P_S in ordered AlSe0.5S0.5 in P-6m2 (1/8 substitution) was studied in HSE06, where its theoretical largest eigenvalue gap in the neighborhood of the Fermi level equals 1.138 eV, its theoretical energy gap between occupied and unoccupied states equals 0.087 eV and its largest atomic spin magnetic moment equals 0.218 μB.
Within HSE03, V_H⁰ in a sheet of LiOH (supercell of 24 atoms) (remark: doubtful) is found to have a theoretical largest eigenvalue gap in the neighborhood of the Fermi level of 3.278 eV.
Within HSE06@PBE, In2Al4P3As3 in Cm is found to have a theoretical largest eigenvalue gap in the neighborhood of the Fermi level of 2.129 eV and a theoretical energy gap between occupied and unoccupied states of 2.129 eV.
Within PBEsol, V_O⁰ (next to 2 Ge and 1 Sn) in SnGe2SiO8 in Cmmm (supercell of 24 atoms) is found to have a theoretical largest eigenvalue gap in the neighborhood of the Fermi level of 2.097 eV and a theoretical energy gap between occupied and unoccupied states of 2.097 eV.
Within HSE06+D3(BJ), Ga2Al2BP5 in Cm is found to have a theoretical largest eigenvalue gap in the neighborhood of the Fermi level of 1.566 eV and a theoretical energy gap between occupied and unoccupied states of 1.566 eV.
Within HSE03, K2TaSbO6 in Fm-3m is found to have a theoretical largest eigenvalue gap in the neighborhood of the Fermi level of 4.093 eV and a theoretical energy gap between occupied and unoccupied states of 4.093 eV.
N_O in CuInO2 in P63/mmc (with 25% nitrogen) was studied in HSE06 (remark: doubtful: the run may have ended in a false, metastable or unconverged electronic or spin state), where its theoretical largest eigenvalue gap in the neighborhood of the Fermi level equals 0.822 eV, its theoretical energy gap between occupied and unoccupied states equals 0.000 eV, its net spin magnetic moment per cell equals 0.359 μB and its largest atomic spin magnetic moment equals 0.153 μB.
ordered In0.6Ga0.4As in Cm was studied in HSE06, where its theoretical largest eigenvalue gap in the neighborhood of the Fermi level equals 0.416 eV and its theoretical energy gap between occupied and unoccupied states equals 0.416 eV.
Within HSE03, Ge_Ti⁰ (site 2 of 2) in GeTi2VO8 in Cmm2 (supercell of 24 atoms) (remark: doubtful) is found to have a theoretical largest eigenvalue gap in the neighborhood of the Fermi level of 2.325 eV.
Within PBE+D3(BJ), ordered ZnS0.5Se0.5 in P3m1 is found to have a theoretical largest eigenvalue gap in the neighborhood of the Fermi level of 1.573 eV and a theoretical energy gap between occupied and unoccupied states of 1.573 eV.
Within HSE06@PBE, a free-standing 2D crystal of LaBiO2I2 is found to have a theoretical largest eigenvalue gap in the neighborhood of the Fermi level of 2.367 eV and a theoretical energy gap between occupied and unoccupied states of 2.367 eV.
Within vdW-DF-cx, cubic Li2S is found to have a theoretical largest eigenvalue gap in the neighborhood of the Fermi level of 3.476 eV and a theoretical energy gap between occupied and unoccupied states of 3.476 eV.
Within B3LYP, V_In⁰ (site 6 of 6) in In6AlP2As5 in P1 (supercell of 28 atoms) is found to have a theoretical largest eigenvalue gap in the neighborhood of the Fermi level of 0.554 eV and a theoretical energy gap between occupied and unoccupied states of 0.000 eV.
Within HSE06, Hf_Sb (site 1 of 2) in a sheet of Bi2Sb2S3Te3 (1/4 substitution) is found to have a theoretical largest eigenvalue gap in the neighborhood of the Fermi level of 1.101 eV and a theoretical energy gap between occupied and unoccupied states of 0.000 eV.
Li_Cu⁰ in LiCuIn2Te4 in I-4 (32-atom simulation cell, +2% equibiaxial strain parallel to (001)) was studied in PBEsol, where its theoretical largest eigenvalue gap in the neighborhood of the Fermi level equals 0.726 eV and its theoretical energy gap between occupied and unoccupied states equals 0.726 eV.
V_N⁰ (site 2 of 5) in ordered Sc0.625Al0.375N in P-6m2 (supercell of 48 atoms) was studied in LDA, where its theoretical largest eigenvalue gap in the neighborhood of the Fermi level equals 0.733 eV and its theoretical energy gap between occupied and unoccupied states equals 0.000 eV.
Within HSE06, V_Se⁰ in Pb3SSe2 in Immm (supercell of 30 atoms) (remark: doubtful) is found to have a theoretical largest eigenvalue gap in the neighborhood of the Fermi level of 0.774 eV and a theoretical energy gap between occupied and unoccupied states of 0.774 eV.
CuCrS2 in R3m was studied in WC, where its theoretical largest eigenvalue gap in the neighborhood of the Fermi level equals 0.322 eV and its theoretical energy gap between occupied and unoccupied states equals 0.322 eV. When CuCrS2 (R3m) is measured, the band gap is 0.83 eV (nanostructure, UV-vis-NIR absorption).
mixed-valence perovskite CsAuBr3 was studied in r2SCAN, where its theoretical largest eigenvalue gap in the neighborhood of the Fermi level equals 1.261 eV and its theoretical energy gap between occupied and unoccupied states equals 0.687 eV. Measurements on it find a band gap of 1.6 eV.
O_i⁰ in LuTlSe2 in R-3m (supercell of 28 atoms) was studied in PBEsol (remark: doubtful), where its theoretical largest eigenvalue gap in the neighborhood of the Fermi level equals 0.391 eV.
Within revPBE, a neutral Te interstitial in Li2Sr2CTe in Pmn21 (24-atom cell) is found to have a theoretical largest eigenvalue gap in the neighborhood of the Fermi level of 0.447 eV and a theoretical energy gap between occupied and unoccupied states of 0.447 eV.
Within HSE06@PBE, Al_Ga (site 1 of 4) in ordered GaSe0.75S0.25 in P3m1 (1/16 substitution) is found to have a theoretical largest eigenvalue gap in the neighborhood of the Fermi level of 1.750 eV and a theoretical energy gap between occupied and unoccupied states of 1.750 eV.
Se_S⁰ in In3GaSe3S in P3m1 (supercell of 32 atoms) was studied in r2SCAN+D3(BJ), where its theoretical largest eigenvalue gap in the neighborhood of the Fermi level equals 0.919 eV and its theoretical energy gap between occupied and unoccupied states equals 0.919 eV.
Within PBE, a neutral Ge-on-C antisite (next to 1 Ge and 3 Si) in GeSiC2 in R3m (28-atom cell) is found to have a theoretical largest eigenvalue gap in the neighborhood of the Fermi level of 1.258 eV and a theoretical energy gap between occupied and unoccupied states of 1.258 eV.
Within HSE06, V_Te⁰ in a sheet of SnPtTeSSe2 (supercell of 36 atoms) is found to have a theoretical largest eigenvalue gap in the neighborhood of the Fermi level of 0.811 eV and a theoretical energy gap between occupied and unoccupied states of 0.811 eV.
V_O⁰ (site 2 of 6) in MgZn2O3 in P1 (supercell of 24 atoms) was studied in PBE+D3(BJ), where its theoretical largest eigenvalue gap in the neighborhood of the Fermi level equals 1.440 eV and its theoretical energy gap between occupied and unoccupied states equals 1.440 eV. Measurements on MgZn2O3 (alloy, P63mc) find a band gap of 3.99 eV (film, optical transmission).
Within PBE, S_Cl in AgCl in R-3m (12.5% S-doped, under -3% (111) epitaxial strain) is found to have a theoretical largest eigenvalue gap in the neighborhood of the Fermi level of 0.672 eV and a theoretical energy gap between occupied and unoccupied states of 0.000 eV. Experiment gives undoped AgCl (Fm-3m) a band gap of 3.29 eV (indirect).
HfSnS4 in P-3m1 was studied in vdW-DF-cx, where its theoretical largest eigenvalue gap in the neighborhood of the Fermi level equals 0.970 eV and its theoretical energy gap between occupied and unoccupied states equals 0.970 eV.
Within HSEsol, Ag_Mn in MnAl2O4 spinel in Fd-3m (1/8 substitution) is found to have a theoretical largest eigenvalue gap in the neighborhood of the Fermi level of 3.882 eV, a theoretical energy gap between occupied and unoccupied states of 0.432 eV, a net spin magnetic moment per cell of 6 μB and a largest atomic spin magnetic moment of 4.493 μB.
Within HSE06, Al3P2As in Cm is found to have a theoretical largest eigenvalue gap in the neighborhood of the Fermi level of 2.131 eV and a theoretical energy gap between occupied and unoccupied states of 2.131 eV.
Within HSE06, a sheet of AlBN2 is found to have a theoretical largest eigenvalue gap in the neighborhood of the Fermi level of 4.586 eV and a theoretical energy gap between occupied and unoccupied states of 4.586 eV.
Within HSE03, vanadium substituting for Ti in RbKTiCl6 in F-43m (1/4 substitution) (remark: doubtful) is found to have a theoretical largest eigenvalue gap in the neighborhood of the Fermi level of 2.210 eV.